Within SevenNet-l3i5 (machine-learned potential), MgPt2In (space group I4/mmm, No. 139) is found to have a C44 of 54.78 GPa, a Poisson's ratio from the Hill-averaged bulk and shear moduli of 0.379, a longitudinal sound velocity vl (polycrystalline) of 3.898 km s⁻¹, a transverse elastic wave velocity in the polycrystal of 1.719 km s⁻¹ and a Debye temperature from elastic constants of 225.3 K.
Li3Ru (space group P63/mmc, No. 194) was studied in r²SCAN, where its net magnetization equals 0.26 μB per atom.
Within DFT-LDA, Cu6In2N (space group Fm-3m, No. 225) is found to have a cell volume per atom of 12.5 Å^3/atom.
SrNiLiGa (space group R3m) was studied in GGA-PBEsol (remark: without LO-TO splitting), where its top zone-centre optical mode equals 408 cm-1.
Within HISS, Hf3Al2B4 (space group R32, No. 155) (+1.6% axial strain along [1-100] at fixed cross-section) is found to have a calculated bandgap energy of 0.00 eV.
Within GGA-PBEsol, HfTaGaC (space group P-3m1, No. 164) (ε_biax = -1% in the (11-20) plane) is found to have a cell volume per atom of 14.7 Å^3/atom.
Within GGA-PBEsol, RbKZrF6 (space group P312) is found to have a C33 of 14.31 GPa, a C44 of 8.16 GPa, a Poisson's ratio from the Hill-averaged bulk and shear moduli of 0.300, a longitudinal sound velocity vl (polycrystalline) of 3.068 km s⁻¹, a transverse elastic wave velocity in the polycrystal of 1.639 km s⁻¹ and a Debye temperature from elastic constants of 197.5 K.
zinc indium selenide (space group P-42m, No. 111) (ε_biax = -2% in the (001) plane) was studied in HSE, where its ε⊥ (normal to the (001) plane) equals 2.110 %.
Within PET-OMAD-S (machine-learned potential), Ca2Pd2Ag (space group Immm, No. 71) is found to have a cell volume per atom of 21.2 Å^3/atom.
ordered Ga0.5Al0.5N (space group R-3m, No. 166) (applied [0001]–[1-100] shear of +4.5%) was studied in TASK, where its calculated bandgap energy equals 3.53 eV.
When Sr2LaFe3O9 (phase not stated) is measured, the ordered moment is 2.8 μB (for Fe, Fe5+ site, charge-ordered state, approximate, neutron diffraction). Within LDA+U, Sr2LaFe3O9 (space group P-3m1, No. 164) is found to have a density of states N(E) averaged over approximately EF ± 0.4 eV of 0.124 states/eV per atom, a spin polarisation of the electronic states near the Fermi level of 82.91 % and a maximum local spin moment of 3.885 μB.
ordered Mg0.5Cd0.5At2 (space group I41/a, No. 88) was studied in HSE06+D3, where its cell volume per atom equals 45.0 Å^3/atom.
Within r²SCAN, Al2GaPO7 (space group Cm, No. 8) (remark: doubtful) is found to have a hole effective mass mh* harmonically averaged over directions of 3.479 m0.
PdRhIn2 (space group P4/mmm) was studied in DFT-LDA, where its density of states N(E) averaged over approximately EF ± 0.2 eV equals 0.458 states/eV per atom and its Fermi velocity averaged over the Fermi surface equals 5.638 10⁵ m/s.
kesterite Ag2ZnSiSe4 was studied in MS-PBEl (remark: doubtful), where its hole effective mass mh* harmonically averaged over directions equals 0.418 m0.
HfRh2Ga (space group I4/mmm) was studied in HSE12, where its calculated bandgap energy equals 0.00 eV.
Nb5Cr (space group Cmmm) (at 10 GPa) was studied in r2SCAN+rVV10, where its cell volume per atom equals 16.0 Å^3/atom.
Within HSE, K4Cu4SeS3 (space group Imm2) (-1.2% biaxial strain in the (010) plane) is found to have a lowest Γ-point phonon frequency excluding acoustic modes (imaginary reported as negative) of 57.96 cm-1.
In2Al3P2Sb3 (space group R3m) was studied in r2SCAN+D4, where its cell volume per atom equals 27.6 Å^3/atom.
PtAlGe (space group F-43m, No. 216) was studied in HSE, where its cell volume per atom equals 17.3 Å^3/atom.
Within TM, YRu2P2 (space group I4/mmm, No. 139) is found to have a cell volume per atom of 15.3 Å^3/atom.
Experiment gives GaP (F-43m) a volume of 20.24 Å³/atom (diffraction). rock-salt GaP (space group Fm-3m) was studied in GGA-PBEsol, where its cell volume per atom equals 16.5 Å^3/atom.
Within GGA-PBEsol, Mn4Pd3Pt (space group P4/mmm, No. 123) (remark: not the ground state) is found to have a net magnetization of 2.20 μB per atom.
When CaCO3 (R-3c) at ambient pressure is measured, the volume is 12.27 Å³/atom (diffraction). Within r²SCAN, calcite CaCO3 (space group R-3c) (at 7.5 GPa) is found to have a cell volume per atom of 11.4 Å^3/atom.
Within DFT-LDA, SrZn2 (space group P6/mmm, No. 191) is found to have a lowest Γ-point phonon frequency excluding acoustic modes (imaginary reported as negative) of 120.3 cm-1.
wurtzite magnesium telluride (space group P63mc, No. 186) (ε_biax = -1.5% in the (0001) plane) was studied in GGA-PBEsol, where its strain energy equals 2.793 meV atom⁻¹ and its mean in-plane stress (negative in compression) equals -0.907 GPa.
Within r2SCAN-L, NbMo3 (space group Immm, No. 71) is found to have a density of states N(E) averaged over approximately EF ± 0.4 eV of 0.558 states/eV per atom.
ordered Ga0.5Al0.5P0.25As0.75 (space group Fmm2, No. 42) was studied in r²SCAN, where its mean electronic dielectric constant ε∞ equals 9.349 and its directionally averaged long-wavelength refractive index equals 3.058.
Within N12, Cu2HgSiS4 (space group Pc) is found to have a hole effective mass mh* harmonically averaged over directions of 0.656 m0.
Within evGW0@r2SCAN, SrSnS2 (space group R-3m, No. 166) (in the SrPbS2 lattice) is found to have a calculated bandgap energy of 2.17 eV.
Sc2InN3 (space group Immm) was studied in r²SCAN, where its lowest Γ-point phonon frequency excluding acoustic modes (imaginary reported as negative) equals 141.7 cm-1, its κl,avg (300 K) equals 15.23 W/(m K) and its isotopically pure lattice thermal conductivity κ_pure at 300 K, averaged over x, y and z equals 15.24 W/(m K).
K2MgGeO4 (space group I-4, No. 82) was studied in GGA-PBEsol, where its formation energy per atom equals -2.05 eV/atom.